First-principles data

LaAgSb2 (P4/nmm); DFT-PBEsol; density of states N(E) averaged over approximately EF ± 0.2 eV: 0.266 states/eV per atom
TaCoNiSi2 (I-4m2); SevenNet-0 (machine-learned potential) (remark: doubtful: it relaxed to a cell whose proportions differ from the given one's by over 8%); atomic volume: 12.9 A^3/atom
SnSSe (C2/m), uniaxial [010] strain of +1%; r²SCAN+rVV10 (remark: doubtful: the k-points may have missed a band edge, or a crossing of bands); hole effective mass mh* harmonically averaged over directions: 0.648 m₀
Al2InGa3Sb6 (P31m); DFT-PBEsol; a: 7.565 Å; c: 7.208 Å; ρ: 5.153 g/cm³; mean nearest-neighbor separation: 2.667 Å; shortest Sb–X distance (X in the first shell): 2.647 Å; longest center-to-vertex distance in the Sb coordination polyhedron: 2.815 Å
Ge3SiO8 (R-3), under biaxial strain of +1.2% in the (0001) plane; DFT-PBEsol; conduction-band effective mass: 0.19 m₀
Al2PAs (R3m), under biaxial strain of -1.5% in the (0001) plane; DFT-PBEsol (remark: without LO-TO splitting); highest phonon wavenumber at q = 0 (without LO–TO splitting): 426 cm^-1
Hf2Ta2NbC5 (R-3m), -2% biaxial strain in the (0001) plane; optB88-vdW; density of states N(E) averaged over approximately EF ± 0.2 eV: 0.268 states/eV per atom
hcp zirconium; DFT (LDA) (remark: doubtful); average Fermi velocity: 2.942 10⁵ m/s
As3AlB2N6 (Amm2); rev-vdW-DF2; ρ: 3.625 g/cm³; mean nearest-neighbor separation: 1.676 Å; a: 5.381 Å; length of lattice vector b: 2.785 Å; c: 21.85 Å; average of the 3 shortest interatomic distances from the As site: 2.021 Å
Ba2TiSnO6 (Pmm2), uniaxial [001] strain of -0.8%; DFT-PBE; atomic volume: 13.9 A^3/atom
B2 NiGa (Pm-3m); DFT-PBE; atomic volume: 12.5 A^3/atom; vs lab value: volume 12.02 Å³/atom (diffraction)
stannite CuZn2GaS4; DFT-PBEsol (remark: without LO-TO splitting); highest phonon wavenumber at q = 0 (without LO–TO splitting): 350 cm^-1
TlBiS2 (R-3m), -0.75% biaxial strain in the (0001) plane; DFT-PBE; a: 4.125 Å; c: 22.49 Å; ρ: 7.177 g/cm³; mean nearest-neighbor separation: 2.949 Å; shortest Tl–X distance (X in the first shell): 3.220 Å; longest center-to-vertex distance in the Tl coordination polyhedron: 3.220 Å; vs lab value: unstrained TlBiS2 (R-3m): a = 4.104, c = 21.872 Å (295 K, diffraction)
MgCdSn2O6 (R3), +1.5% (11-20) biaxial strain, out-of-plane dimension fixed; DFT-PBE; computed E_gap: 1.46 eV
rutile HfO2 (P42/mnm); DFT-PBEsol; c12: 196.2 GPa; c13: 152.2 GPa; c33: 473.6 GPa; c44: 102.7 GPa
InAl3P2As2 (R3m), pressurized to 4 GPa; PBE+D3; hole effective mass mh* harmonically averaged over directions: 0.295 m₀